## Ca2V2O7 (space group P41212)
r2SCAN results
total magnetic moment per atom: 0.00 Bohr magnetons per atom

## Hf2NbSi2 (space group P4/mbm), (210) face
r2SCAN results
E_surf: 2.59 J m-2

## Gd4Cu2O (space group I4/mmm)
r2SCAN results
B0: 73 GPa

## LaB2C (space group R-3m), (01-12) face
r2SCAN results
E_vac − EF: 2.87 eV

## CsTe4 (space group P21/c)
r2SCAN+rVV10 results
atomic volume: 40.5 Å³/atom

## AlGeH3CO3 (space group R-3)
G₀W₀@r2SCAN results
calculated Eg^QP (G₀W₀): 7.61 eV

## SrZn2P2 (space group P-3m1)
DD-r2SCANH with spin-orbit coupling results
calculated band gap: 1.62 eV
expt.: band gap 1.7 eV (powder, diffuse reflectance)

## La2NiHfO6 (space group P21/c), (010) surface, against: Si
HSE06, as a correction to r2SCAN+U+rVV10 results
remark: about 1.2 eV less on a face of like energy
ionization energy I from DFT-HSE06: 6.52 eV
HSE06 electron affinity: 0.98 eV

## Y3Ni8Ge8 (space group I4/mmm), compare: mixture
RPBE against the same mixture relaxed again results
energy above the competing-phase mixture (RPBE): 51 meV atom⁻¹

## niobium monoxide (NbO) (space group Pm-3m)
r2SCAN results
ρ: 7.23 g/cm3
ΔE vs. competing phases: -52 meV atom⁻¹
cohesive energy per atom: 6.83 eV/atom
DOS(EF): 0.35 per eV per atom
expt.: density 7.3 g/cm³ (X-ray), cohesive energy 7.3 eV per atom (heat of atomization of crystalline solid)

## Y2RhGe6 (space group Cmce)
r2SCAN results
atomic volume: 19.7 Å³/atom

## Sr2AgO3 (space group Immm), (110) face
r2SCAN results
E_surf: 0.66 J m-2

## orthorhombic lutetium tungstate
HSE06 results
enthalpy of formation: -2.69 eV/atom

## MgHfF6 (space group Fm-3m)
HSEsol results
enthalpy of formation: -3.90 eV/atom

## SrZnBeO3 (space group Cc)
r2SCAN results
enthalpy of formation: -2.49 eV/atom

## BaB8C2N6 (space group Pnnm)
r2SCAN results
enthalpy of formation: -1.03 eV/atom